Simulation summary

Ba2BeN2 (space group I4/mmm) | r²SCAN | density: 5.06 g/cm³ | energy above competing phases: 30 meV/atom | cohesive energy: 4.35 eV/atom
Sr₃Fe₂O₅Br₂ (space group I4/mmm) | r2SCAN+U+rVV10 | shear modulus: 38 GPa | Young's modulus: 94 GPa
LiInSe2 (space group R-3m) | HSE06 | calculated band gap: 1.63 eV; vs measured: LiInSe2 (Pna21): band gap 2.86 eV
Nb₃Al₃C (space group Fd3̄m) | r²SCAN | density: 6.01 g/cm³ | energy above competing phases: 36 meV/atom | cohesive energy: 5.89 eV/atom | states at Fermi level: 0.39 per eV per atom
Ag₃Cu₃P₂S₈ (space group P1) | HSE06 | calculated least direct gap: 2.50 eV; vs measured: Ag1.5Cu1.5PS4 (alloy, Pmn21): band gap 2.37 eV (diffuse reflectance)
Rb2SnAs2Se6 (space group P-3) | r2SCAN+rVV10 | net magnetic moment: 0.00 μB/atom
SrPdIn₃ (space group I4mm), (112) surface | r²SCAN | surface energy: 0.70 J/m2
FeCo₈ (space group I4/mmm), (110) surface | r²SCAN | work function: 4.85 eV
YInSe₃ (space group R3m) | r2SCAN+rVV10 | formation energy: -1.41 eV/atom
CuZn₂GaS₄ (space group I4̄2m) | r2SCAN+rVV10 | calculated band gap: 1.78 eV
Sr2Fe2Ge2N (space group C2/m) | r²SCAN | formation energy: -0.54 eV/atom
Hf₃GaN (space group Cmcm) | r²SCAN | density: 12.60 g/cm³ | energy above competing phases: -46 meV/atom | cohesive energy: 6.47 eV/atom | states at Fermi level: 0.47 per eV per atom